According to vdW-DF3-opt1, tetragonal perovskite barium titanate has a volume of 12.8 Å³ per atom. Measurements on it find a volume of 12.81 Å³/atom (298 K, diffraction). According to BEEF-vdW, the (0001) surface of MgNi2Cu3 (R-3m) (6.3 Å film) (remark: doubtful: it includes the strain energy of another functional's geometry) has a surface energy of 1.09 J/m². According to HSE06, Y6PAs5 (No. 12) has a density of states within about 0.4 eV of the Fermi level of 0.061 states/eV per atom. According to HISS+SOC, the (100) surface plane of KPdH (No. 63) (d_slab = 8.2 Å) has a computed smallest direct gap of 1.753 eV. At the HSE06 level, TiWNi2Si2 (No. 11) (remark: doubtful: it includes the strain energy of another functional's geometry) shows an energy of formation of -0.63 eV per atom. According to PET-OMat-S (machine-learned potential), LaIn3Bi2 (C2/c) has a lowest optical phonon at the zone centre (negative if imaginary) of 24.57 cm⁻¹. At the TASK level, a (110) film of MgLaNiAl (about 8 Å thick (on the ordered crystal's own axes), with Tl for the outermost Al) shows a density of states within about 0.2 eV of the Fermi level of 0.737 states/eV per atom. According to PBEsol, RuCoCu (No. 164) (remark: without LO-TO splitting) has a top optical phonon of 273 cm⁻¹. According to PBEsol, the (010) surface of PBr5 (Pbcm) (8.8 Å film) has a mean distance to the nearest neighbour of 2.319 Å, a distance between the film's outermost nuclei of 7.590 Å and a shortest distance between two atoms of 2.188 Å. At the MS-PBEl level, the (101) surface plane of Hf5Ru4In (No. 123) (d_slab = 9.4 Å) shows a work function of 3.58 eV. According to HSE06, chromium on the niobium site (site 1 of 3) in Nb3MoAl2C2 (No. 156) (1-in-12 replacement) has a substitution energy of 2.63 eV. According to PBEsol, YWN3 (No. 12) (remark: doubtful: the gap is so narrow that the bands may be inverted) has a mean electron mass of 0.36 electron masses. At the LDA level, bismuth on the tin site in Cu2CdSnS2Se2 (No. 42) (1-in-4 replacement) (remark: doubtful: it includes the strain energy of another functional's geometry) shows a substitution energy of 1.22 eV. According to r2SCAN+D3(BJ)-ATM+SOC, a neutral Se vacancy (next to 2 Cd and 2 Zn) in Mg2CdZn2Se5 (I-4m2) (30-atom cell, from the pure elements) (remark: doubtful: it includes the strain energy of another functional's geometry) has a defect formation energy of 3.22 eV. According to HSE06, the (001) surface plane of Cs2IrOCl5 (No. 63) (d_slab = 8.6 Å) has an electron affinity of 4.53 eV. According to r2SCAN, hafnium on the zirconium site (7-fold site) in Zr5Te4 (No. 87) (1-in-15 replacement) has a substitution energy of 0.47 eV. According to HSE06, the (010) surface plane of ordered Mg0.5Zn1.5Rh (No. 11) (d_slab = 8.1 Å) has a density of states within about 0.2 eV of the Fermi level of 0.278 states/eV per atom. At the r2SCAN level, the (11-20) surface plane of ordered Hf0.5Zr0.5N (No. 194) (d_slab = 4.8 Å) shows a surface energy of 2.70 J/m². At the PBEsol level, the (010) surface plane of indium bismuthide (No. 59) (d_slab = 16.9 Å) shows a density of states within about 0.2 eV of the Fermi level of 0.473 states/eV per atom. At the PBEsol level, the (11-20) surface plane of BaSrNCl (No. 160) (d_slab = 11.8 Å) shows an electron affinity of 1.35 eV. At the r2SCAN level, barium on the strontium site in SrBi2O6 (No. 162) (1-in-6 replacement) shows a lattice constant a of 5.579 Å, a lattice constant c of 5.436 Å, a mean distance from the doped site to its 6 nearest neighbours of 2.657 Å and a change in volume per atom of 1.582 %. According to HSE06, the (010) surface plane of ordered GaP0.75Sb0.25 (No. 8) (d_slab = 7.9 Å) has an electron affinity of 3.85 eV. According to r2SCAN+D3(BJ)-ATM, a neutral germanium antisite on the platinum site in Ca2Pt2Ge (No. 43) (30-atom host supercell, chemical potentials taken from the elemental phases) has a defect formation energy of 1.46 eV. At the PBEsol level, fluorine on the oxygen site (site 3 of 3) in KFeTi2O6 (No. 15) (1-in-24 replacement) (remark: not the ground state) shows a substitution energy of -0.65 eV.